DFT results

In experiments on LiIr (P-6m2), a = 2.649, c = 4.397 Å (diffraction). When LiIr (P-6m2) is calculated with GGA-PBEsol, the cell length a is 2.637 Å and the c-axis lattice parameter is 4.3625 Å.
We ran PBE0-D3(BJ)//ωB97X-D3(BJ) on dissociative electron attachment to gas-phase TiF3(NH2) yielding TiF2(NH2)⁻ + F (remark: not checked against measurements; a ground state's spin is unsure) and found that its 0 K thermochemical threshold energy is 5.23 eV.
When a 2-atom Pd cluster on Ru(0001), with a quarter layer of O in hcp hollows (2×2) (lowest form found, unreacted with the surface) is calculated with RPBE (remark: the same calculation in r2SCAN+rVV10 missed its lab check), the Eb/n relative to isolated adatoms (positive = attractive) is -0.04 eV, the energy cost of splitting off one atom as an isolated adatom is -0.08 eV and the average energy per atom needed to remove all atoms of the cluster from the surface to vacuum as free atoms is 2.59 eV.
When the reaction Si2H6(g) → Si2H5* + H* (dissociative adsorption) at neighbouring atoms of two dimers in one row (bare Ge and bare Ge) on clean Si(001)-(2×1) (cell cross-section 2.36 nm² parallel to the surface) is calculated with transition-state theory on HSE06-D3(BJ)//r2SCAN+rVV10 (remark: r2SCAN+rVV10 missed its lab check on barriers; a state with two lone dangling bonds may have a lower, spin-polarized form), the log10 of the number of barrier crossings per second per free site from the gas at 1 Torr, 400 °C is 2.6, the log10 of the number of barrier crossings per second per free site from the gas at 1 Torr, 600 °C is 2.4, the log10 of the number of barrier crossings per second per free site from the gas at 1 Torr, 800 °C is 2.3, the log10 of the number of barrier crossings per second per free site from the gas at 1 Torr, 1000 °C is 2.3, the lg(k/s⁻¹), adsorbed state → TS, at 400 °C is 7.6 and the lg(k/s⁻¹), adsorbed state → TS, at 600 °C is 8.6.
We ran HSE on the V(Ga)–V(As) center in zinc-blende GaAs (F-43m) (charge -1, spin 1/2, about Cs symmetry, nucleus: Ga with 3 As at 2.40 to 2.41 Å, 4.24 Å from the atom with the most spin, mean of 2 alike) (remark: this charge is never the stable one; the isotropic part lacks core polarization) and found that its principal value of A(⁶⁹Ga) closest to zero is 7.51 MHz, its ⁶⁹Ga principal hyperfine coupling constant (second largest in magnitude) is 7.86 MHz and its gallium-69 hyperfine parameter along the principal axis of strongest coupling is 46.6 MHz.
We ran r2SCAN + SOC + Boltzmann transport with a constant relaxation time on Ca2Pd2Ga (C2/c) (r2SCAN-optimized geometry with lattice parameters b < c < a) (remark: the same calculation in r2SCAN missed its lab check on Hall coefficients for a constant mean free path; the mean Hall coefficient's sign depends on the scattering that is assumed; so anisotropic that a polycrystal's value can lie far from the mean) and found that its ordinary Hall coefficient R0 in the weak-field limit at 295 K, averaged over directions (negative for electron-like carriers) is -3.33 ×10⁻¹⁰ m³/C.
We ran PBE0-D3(BJ)/SMD//B3LYP-D4 with no outer waters on the aqueous equilibrium [Ni(H2O)6]²⁺ + NO3⁻ ⇌ [Ni(NO3)(H2O)5]⁺ + H2O (ligand, in any protonation state: nitrate) (remark: the same calculation in ωB97M-V/SMD missed its lab check; the method's mean absolute error on like measurements is 8.8 log units) and found that its log10 of the complex formation constant at 25 °C is 2.8.
When an O atom (bonded to H and C; donating an H bond to O) of intact adsorbed HCOOH on amorphous HfO2 with 6.7 OH per nm² (coverage 0.84 per nm²) is calculated with r2SCAN on r2SCAN+rVV10 geometries (remark: one small patch, and a learned potential made the glass; at best metastable, as a reacted form is lower), the net Bader charge of the oxygen atom in the ground state is -1.23 e, the Bader charge of O with the core hole (hole charge included) is -0.71 e and the core-hole-induced increase in the adsorbate's Bader electron count (overestimates CT) is 0.18.
We ran one-shot HSE06 on r2SCAN+rVV10 orbitals and geometries on a free-standing (-111) film of 8 cation layers cut from monoclinic (P21/c) Hf0.5Zr0.5O2 (Hf and Zr in alternate planes, bare) (remark: this method missed its lab check; the k-mesh can miss a band edge) and found that its IP (bulk VBM, higher-vacuum-level side) is 7.97 eV and its depth of the bulk valence band maximum below the lower of the two surface vacuum levels is 7.94 eV.
We ran r²SCAN on ZrO2:Al,F (P21/c monoclinic) with 3.12% cation-site Al and 1.56% anion-site F (fully relaxed, single Zr31AlO63F SQS) (remark: not checked against measurements) and found that its total energy relative to the ferroelectric orthorhombic phase (Pca21) is -47.8 meV per formula unit.
When Lu2Mo2C3 (C2/m) (r2SCAN structure, axes b < c < a) is calculated with r2SCAN + Boltzmann transport with a constant mean free path (remark: this method missed its lab check; the mean Hall coefficient's sign depends on the scattering that is assumed; the bands' parts of the mean Hall coefficient nearly cancel, so unequal scattering could change even its sign; so anisotropic that a polycrystal's value can lie far from the mean), the ordinary Hall coefficient R0 in the weak-field limit at 295 K, averaged over directions (negative for electron-like carriers) is 1.46 ×10⁻¹⁰ m³/C.
When the inelastic electron–GeH3 collision yielding the anion H⁻ and a GeH2⁺ cation made of loosely bound fragments in the gas phase is calculated with PBE0-D3(BJ)//ωB97X-D3(BJ) (remark: not checked against measurements), the 0 K thermochemical threshold energy is 10.67 eV.
We ran GGA-PBEsol on w-ZnO with 8.33% Al and 4.17% compensating vacancies on the cation sublattice (stress-free, Zn42Al4O48 SQS supercell, one configuration, monodomain) (remark: the same calculation in r2SCAN+rVV10 missed its lab check) and found that its piezo coefficient d33 is 12.3 pm/V, its piezo coefficient d31 is -6.0 pm/V, its piezo coefficient d15 is -13.0 pm/V and its effective piezoelectric coefficient d33,f of a clamped film along c is 6.39 pm/V.
When substitutional N at the Co site 3.0 Å below the Co/Si-terminated CoSi(100) surface (nitrogen relaxes away from the ideal site) is calculated with rev-vdW-DF2 (remark: this method missed its lab check on pure metals; the clean slab may be magnetic), the formation energy of substitutional N on the Co site relative to NH3(g) − 3/2 H2(g) and ferromagnetic Co(s) is 3.39 eV.
When an O atom (of a hydroxyl; neighbours Zn at 2.11 Å (which has 4 O), In at 2.26 Å (6 O), In at 2.28 Å (5 O); H at 0.977 Å; 0.98 Å from the defect) at interstitial H (charge +1; as a hydroxyl; nearest metals In at 2.6 Å, In at 2.7 Å, Zn at 2.9 Å, In at 2.9 Å and In at 3.1 Å) in a-InGaZnO (In:Ga:Zn = 3:1:1) is calculated with r2SCAN ΔSCF (remark: a learned potential made the glass; without the cell's charged background, about 0.2 eV higher per unit of positive charge), the oxygen 1s core-level binding energy minus its mean value in the film without defects is 1.76 eV.
When the Li(i) defect in zinc-blende BP (F-43m) is calculated with DD-RSH-CAM + a hydrogenic model with r2SCAN's band mass (remark: a lower state may be missing; this method missed its lab check), the trap level Et − Ev (1+/0) is 1.90 eV and the trap depth Ec − Et (1+/0) is 0.06 eV.
When the reaction MoCl5 → MoCl4* + Cl* at a full inhibitor layer of aniline (bound by aniline → C6H6N* + ½ H2; 2.0 per nm²) on clean (110) surface of tungsten (cell footprint 1.48 nm²) is calculated with r2SCAN+rVV10 (remark: an unconfirmed saddle; other bonds change too), the atoms-in-molecules (AIM) charge of the reacting Mo atom at the transition state is 0.92 e and the atoms-in-molecules (AIM) charge of the reacting Cl atom at the transition state is -0.65 e.
We ran CCSD(T)//ωB97X-D3(BJ) on the process e⁻ + W(CO)2(N2) → W(CO)2⁻ + N2 (DEA, gas phase) (remark: not checked against measurements; some of this molecule's thresholds have a large triples correction) and found that its 0 K thermochemical threshold energy is -0.46 eV.
When the gas-phase dissociative electron attachment e⁻ + Si(SiMe3)Cl3 → Si(SiMe3)Cl2 + Cl⁻ is calculated with PBE0-D3(BJ)//ωB97X-D3(BJ) (remark: not checked against measurements), the 0 K thermochemical threshold energy is 1.00 eV.
We ran RPBE on the Ir(Ni) defect in CaF2-type NiSi2 (remark: not checked against measurements) and found that its Ω_rel is 5.4 Å3, its slope of the defect formation energy versus biaxial strain in the (001) plane (tensile positive) is -27 meV/% and its strain derivative of the defect formation energy under uniaxial tension along [100] is -8 meV/%.
When an N atom (bonded to H and 2 Si, and to Mo of the surface) of intact adsorbed SiMe3(NHSiMe3) on bare Mo(110) (coverage 0.89 per nm²) is calculated with PBEsol ΔSCF on r2SCAN+rVV10 geometries (remark: not checked against measurements), the core-level N 1s binding-energy shift (relative to N bonded to H and 2 Si in gaseous SiMe3(NHSiMe3), after adding the adsorbate-free surface's work function) is 0.05 eV.
We ran r2SCAN+rVV10 on the reaction Ru(tmm)(CO)3 → Ru(tmm)(CO)2* + CO (Ru(tmm)(CO)3 = tricarbonyl(trimethylenemethane)ruthenium) at a full inhibitor layer of (dimethylamino)trimethylsilane (bound by SiMe3(NMe2) + H* → SiC3H9* + C2H7N; 3.0 per nm²), less one molecule per cell, on monoclinic ZrO2(-111), hydroxylated (4.5 bridging OH per nm²) (cell footprint 1.33 nm²) (remark: not checked against measurements) and found that its reaction energy from the separated reactants to the adsorbed products is 0.80 eV and its energy of the separated products relative to the separated reactants is 0.80 eV.
When a Si atom (in H4NSi3; bonded to H and N, and to 2 Ru and 2 Al of the surface) of reacted trisilylamine (split into H4NSi3 (on Al and Ru) and 5 × H (on Ru)) on bare RuAl(110) (coverage 1.00 per nm²) is calculated with r2SCAN+rVV10 (remark: other products may be lower), the vertical position with respect to the top non-H surface atom prior to adsorption is 1.8 Å.
When an O atom (bonded to 3 Ga at 1.86 to 1.91 Å) in a-InGaZnO (In:Ga:Zn = 2:3:1) (defect-free quenched configuration #1) is calculated with LAK on r2SCAN geometries (remark: such values missed their lab check; a learned potential made the glass), the oxygen-17 quadrupolar coupling C_Q is 4.77 MHz.